[r2SCAN] Mo₁₅Pb₃Se₁₉ in P2₁/m, (101̄) surface: ΔE_H* (r2SCAN) = 0.18 eV
[r²SCAN+rVV10] Ga₃Sr₄Ge in Pmm2: magnetic moment per atom = 0.00 μB/atom
[r2SCAN] Ti4TaN4 in I4/m, (001) surface: r²SCAN adsorption energy E_ads of molecularly adsorbed H₂O = -0.62 eV
[HSE06] CNSF5 in Pnma: calculated band gap = 7.69 eV
[r2SCAN] AlCo₄Zr in F4̄3m, (331) surface: specific surface energy = 2.31 J/m^2
[r²SCAN+rVV10] HfCu₄Te₄ in R3m: ρ = 7.36 g/cm^3, energy above the lowest-energy combination of other phases = 51 meV per atom, atomisation energy per atom = 4.03 eV per atom
[r2SCAN] ilmenite NaBiO3 in R-3: conduction-band density of states effective mass = 0.40 m0, valence-band DOS effective mass = 26.77 m0, smallest splitting between the lowest and next conduction bands near the conduction band minimum = 2.20 eV, m*_e along the lightest axis = 0.38 m0, electron effective mass in the heaviest direction = 0.51 m0, energy of the lowest opposite-spin conduction state above the conduction band minimum = 0.00 eV
[r2SCAN] Li4Ge2Si3O12 in R-3c: average volume per atom = 10.3 Å³/atom
[r²SCAN+rVV10] MgSiAsP in I2₁2₁2₁: E_form = -0.46 eV per atom
[HSE06] In₆S₇ in P2₁/m: calculated band gap = 0.69 eV; vs expt.: band gap = 0.93 eV (optical band-edge spectroscopy)
[r²SCAN+rVV10] In₅AuTe₈ in P4̄2m: ρ = 6.12 g/cm^3, energy above the lowest-energy combination of other phases = 3 meV per atom, atomisation energy per atom = 3.00 eV per atom
[r2SCAN] SnCa₂O₄ in Pbam: ρ = 4.79 g/cm^3, energy above the lowest-energy combination of other phases = -26 meV per atom, atomisation energy per atom = 5.42 eV per atom